| formula | space group | case | theory | remark | result | experiment |
|---|---|---|---|---|---|---|
| Na3V6N11 | P4bm | -1% uniaxial strain along [100] | r2SCAN meta-GGA | - | hole effective mass (harmonic mean over directions) 1.659 mₑ; ΔE vs. the undeformed cell 0.333 meV/atom; σ (uniaxial, tension positive) -0.765 GPa | - |
| Cd5Se2Te3 | I-4m2, No. 119 | - | DFT (PBEsol) | - | volume per atom 32 Å^3/atom | - |
| Sc2InN3 | P-3m1 | +2.4% biaxial strain in the (0001) plane, other dimensions held | DFT (PBE) | - | minimum optical phonon frequency ω_min at the Γ point (imaginary modes negative) 100.8 1/cm | - |
| Al2LiNi | Fm-3m, No. 225 | under 8 GPa | DFT-LDA | - | density of electronic states g(E) within roughly 0.2 eV on either side of the Fermi level 0.233 states/eV per atom; mean magnitude of the group velocity on the Fermi surface 9.524 10⁵ m/s | - |
| β′-AgZn | Pm-3m, No. 221 | biaxially strained by -2.25% in the (001) plane | r2SCAN meta-GGA | - | density 9.309 g/cm³; average nearest-neighbor distance 2.720 angstrom; minimum distance from Ag to its nearest neighbors 2.720 angstrom; maximum distance from Ag to its first-shell neighbors 2.720 angstrom; ε⊥ (normal to the (001) plane) 4.022 % | - |
| CaFe2O4-type CaCo2O4 | - | -1% axial strain in the [100] direction | r2SCAN meta-GGA | - | calculated minimum direct band gap 1.220 eV | - |
| zinc-blende GeSn | - | - | MACE-MPA-0 (machine-learned potential) | - | arithmetic mean of the Voigt and Reuss shear moduli 19.15 GPa; modulus of elasticity (Hill average) 51.19 GPa; elastic tensor component C11 69.75 GPa; elastic tensor component C12 43.33 GPa; elastic tensor component C44 24.56 GPa; Poisson's ratio (Voigt–Reuss–Hill average) 0.336 | - |
| B1 silicon carbide | - | - | DFT (PBE) | doubtful: it includes the strain energy of another functional's geometry | ΔE (vs. P63mc phase) 738.4 meV/atom | - |
| Mo3S6Se2W | P-6m2, No. 187 | - | PET-OMat-S+D3(BJ) (machine-learned potential) | - | incompressibility 60 GPa | - |
| InN (indium nitride) | F-43m, No. 216 | - | LAK | - | arithmetic mean of the Voigt and Reuss shear moduli 47.71 GPa; modulus of elasticity (Hill average) 127.0 GPa; elastic tensor component C11 158.2 GPa; elastic tensor component C12 108.4 GPa; elastic tensor component C44 73.55 GPa | - |
| Sr2TiNbO6 | P4/mmm | - | DFT (PBEsol) | - | density of electronic states g(E) within roughly 0.2 eV on either side of the Fermi level 0.196 states/eV per atom; arithmetic mean of the Voigt and Reuss shear moduli 105.9 GPa; modulus of elasticity (Hill average) 266.9 GPa; elastic tensor component C11 374.4 GPa; elastic tensor component C12 93.93 GPa; elastic tensor component C13 92.47 GPa | - |
| orthorhombic BTO | - | - | r2SCAN meta-GGA | doubtful: it includes the strain energy of another functional's geometry | ΔE (vs. R3m phase) 0.41 meV/atom | - |
| Mn2Ni5Pt | Pmmm, No. 47 | - | DFT (PBE) | - | net spin moment 1.1 Bohr magnetons per atom | - |
| orthorhombic silicon diselenide | - | biaxially strained by +1.5% in the (001) plane | r2SCAN+D3(BJ) | - | maximum distance from Si to its first-shell neighbors 2.281 angstrom; ε⊥ (normal to the (001) plane) -0.058 % | - |
| CrWN2 | P-6m2 | - | DFT (PBEsol) | - | net spin moment 0.2 Bohr magnetons per atom | - |
| Ti2P3I3 | Pm | - | r2SCAN+D3(BJ) | - | volume per atom 26 Å^3/atom | - |
| CuGa2Pt4Re | R-3m, No. 166 | - | WC | - | density of electronic states g(E) within roughly 0.2 eV on either side of the Fermi level 0.721 states/eV per atom; degree of spin polarisation around EF -0.12 % | - |
| BaCdPt | P-6m2, No. 187 | - | MACE-MPA-0 (machine-learned potential) | without LO-TO splitting | highest phonon wavenumber at q = 0 (without LO–TO splitting) 134 1/cm | - |
| Ca2H4MgO10P2 | P-1, No. 2 | - | DFT (PBEsol) | - | volume per atom 10 Å^3/atom | volume = 9.77 Å³/atom (diffraction) |
| Na4Cr3Fe3O12 | F222 | - | r2SCAN meta-GGA | - | net spin moment 1.0 Bohr magnetons per atom | - |
| MoS2 | - | sheet, +2.4% biaxial strain in its plane | BLYP | - | hole effective mass (harmonic mean over directions) 1.604 mₑ; ΔE vs. the undeformed cell 14.18 meV/atom; avg. in-plane σ2D (tension > 0) 3.248 N/m | - |
| NaMnO2 (sodium manganese dioxide) | P-1, No. 2 | +0.5% axial strain in the [001] direction | HSE03 | - | calculated energy band gap 3.7 eV | - |
| Zr3Ge2SiN8 | Pm | - | mBJ | doubtful | electron band mass 0.88 mₑ | - |
| NbS2 (niobium disulfide) | - | 2D slab | DFT (PBEsol) | - | density of electronic states g(E) within roughly 0.2 eV on either side of the Fermi level 0.837 states/eV per atom | - |